DFT results

When Bi₂ZnB₂O₇ (bismuth zinc oxyborate) (Pba2, orthorhombic) is calculated with B3LYP, the ε_inf is 4.00.
When ferroelectric sodium nitrite is calculated with DFT (LDA), the cell parameter a is 3.384 Å, the b-axis lattice constant is 5.308 Å and the lattice parameter c is 5.373 Å. As measured, NaNO2 (Imm2) has a = 3.502, b = 5.379, c = 5.521 Å (30 K, diffraction, on the paper's own axes).
When matlockite-type lead bromide fluoride is calculated with PBE0, the bulk modulus K is 27 GPa.
When Magnéli phase O₉V₅ is calculated with SCAN, the cell parameter a is 5.483 Å, the b-axis lattice constant is 6.950 Å, the lattice parameter c is 8.365 Å, the lattice angle α is 69.87 °, the angle β between lattice vectors a and c is 74.90 ° and the lattice angle γ is 71.02 °. As measured, it has a = 5.467, b = 7.007 Å (X-ray diffraction, on the paper's own axes).
We ran DFT (LDA) on scheelite-type lithium gadolinium tetrafluoride and found that its bulk modulus K is 93 GPa. In the lab, it shows a bulk modulus of 76 GPa (Birch-Murnaghan fit).
When HoAu3 (Pmmn) is calculated with DFT-PBEsol, the b-axis lattice constant is 6.009 Å and the lattice parameter c is 5.074 Å. When it is measured, a = 4.966, b = 6.06, c = 5.086 Å (diffraction, on the paper's own axes).
When Tl-2212 (TBCCO-2212) is calculated with MS2 (remark: in its own antiferromagnetic order), the total magnetic moment per atom is 0.00 μB per atom.
When Ruddlesden–Popper Sr3Ti2O7 (I4/mmm) (on the r2SCAN structure) is calculated with HSE06 with spin-orbit coupling, the calculated band-gap energy is 3.44 eV. Experiment gives it a band gap of 3.2 eV (layered perovskite).
We ran revPBE on CeAl₂ (cerium dialuminide) (Fd3̄m, cubic) and found that its shear modulus of a randomly oriented polycrystal is 48.8 GPa, its Young's modulus (isotropic average) is 118 GPa, its aggregate Poisson's ratio is 0.214, its C11 is 148 GPa, its C12 is 29.9 GPa and its C13 is 29.9 GPa. When it is measured, the Poisson's ratio is 0.168.
We ran BEEF-vdW on KP₃Si₂ (C2/c, monoclinic) and found that its volume is 23.1 Å³ per atom. Measurements on it find a volume of 22.44 Å³/atom (296 K, diffraction).
When mullite-type Bi₂Fe₄O₉ is calculated with HSE06+D3 (remark: D3 may have made this false), the volume is 13.3 Å³ per atom. In experiments on it, the volume is 13.34 Å³/atom (diffraction).
We ran rVV10 on Ag₂Gd (I4/mmm, tetragonal) and found that its cell parameter a is 3.794 Å and its lattice parameter c is 9.425 Å. In the lab, Ag2Gd (I4/mmm) shows a = 3.726 Å (C11 type).
We ran vdW-DF3-opt2 on antifluorite sodium monoxide and found that its volume is 14.1 Å³ per atom. As measured, Na2O (Fm-3m) has a volume of 14.25 Å³/atom (diffraction).
We ran PBE0 on AlBO₄Pb (Pnma, orthorhombic) and found that its cell parameter a is 7.121 Å, its b-axis lattice constant is 5.747 Å and its lattice parameter c is 7.990 Å. In the lab, AlBO4Pb (Pnma) shows a = 6.921, b = 5.713, c = 8.021 Å (diffraction, on the paper's own axes).
We ran r2SCAN+rVV10 on sursassite (Al₃H₃Mn₂O₁₄Si₃) and found that its shear modulus of a randomly oriented polycrystal is 85.5 GPa, its Young's modulus (isotropic average) is 215 GPa, its aggregate Poisson's ratio is 0.260, its C11 is 240 GPa, its C12 is 98.1 GPa and its C13 is 89.5 GPa.
We ran PBEsol with ACBN0's U's on orthorhombic strontium metaplumbate (single point on the r2SCAN geometry) and found that its calculated band-gap energy is 1.78 eV. As measured, it has a band gap of 1.76 eV (optical).